{"compound": "ordered Ga0.75Al0.25As0.25Sb0.5P0.25", "space_group": "Pm", "method": "DFT-r2SCAN", "remark": "without LO-TO splitting", "highest zone-center phonon [cm-1]": 407}
{"compound": "Ga3Al3P5As", "space_group": "P3m1", "method": "DFT-HSE06", "theoretical band gap [eV]": 2.07}
{"compound": "Cd2Be3S2Te3", "space_group": "R3m", "method": "DFT-HSE06", "theoretical band gap [eV]": 0.98}
{"compound": "anticotunnite lithium oxide", "measured": "Li2O (Fm-3m): volume 8.23 Å³/atom (diffraction)", "method": "DFT-HSE06", "volume [Å³/atom]": 7.5}
{"compound": "K3MgCdBiO6", "space_group": "C2", "method": "r2SCAN+rVV10", "remark": "doubtful: it includes the strain energy of another functional's geometry", "formation energy [eV/atom]": -1.73}
{"compound": "Sr3Ca3Co2CuAl3", "space_group": "Cm", "method": "HSE12", "density of states within about 0.4 eV of the Fermi level [states/eV per atom]": 0.563, "energy of mixing from SrCaCuAl and SrCaCoAl in the R3m structure [meV/atom]": -2.705}
{"compound": "TaNi2Al", "space_group": "Fm-3m", "system": "(001) plane strained biaxially by +0.5%", "method": "DFT-PBEsol", "density of states within about 0.2 eV of the Fermi level [states/eV per atom]": 0.583, "mean Fermi velocity [10⁵ m/s]": 3.610, "energy relative to the unstrained cell [meV/atom]": 0.275, "mean in-plane stress, positive in tension [GPa]": 0.734}
{"compound": "ordered SrCdSi0.5Ge0.5", "space_group": "P4mm", "system": "with the lattice vectors of Sr2Mg2SiGe", "method": "rSCAN", "theoretical band gap [eV]": 0.00}
{"compound": "Sc2PdPtZn", "space_group": "Cm", "method": "DFT-r2SCAN", "density of states within about 0.4 eV of the Fermi level [states/eV per atom]": 0.606, "highest zone-centre vibration of the computed cell [cm⁻¹]": 265.2, "energy of mixing from Sc2Pd2Zn and Sc2Pt2Zn in the Immm structure [meV/atom]": -7.907}
{"compound": "ordered W0.25Mo0.75N", "space_group": "P3m1", "method": "DFT-HSE06", "remark": "without LO-TO splitting", "highest zone-center phonon [cm-1]": 755}
{"compound": "ordered In0.2Ga0.4Al0.4P", "space_group": "Imm2", "method": "MN12-SX", "theoretical smallest direct gap [eV]": 2.058}
{"compound": "L12 AuCu3", "method": "DFT (LDA)", "remark": "without LO-TO splitting", "highest zone-center phonon [cm-1]": 237}
{"compound": "Ni2Cu2Al", "space_group": "I4/mmm", "system": "(001) plane strained biaxially by +2%", "method": "DFT-r2SCAN", "lowest optical phonon at the zone centre (negative if imaginary) [cm⁻¹]": 164.4}
{"compound": "TiVCSi", "space_group": "Pmm2", "method": "DFT (LDA)", "density of states within about 0.2 eV of the Fermi level [states/eV per atom]": 0.662}
{"compound": "Sc2Te", "space_group": "I4/mmm", "method": "r2SCAN+SOC", "formation energy [eV/atom]": -0.88}
{"compound": "Hf2Ti3Rh", "space_group": "R-3m", "method": "LAK", "remark": "doubtful: it includes the strain energy of another functional's geometry", "formation energy [eV/atom]": -0.31}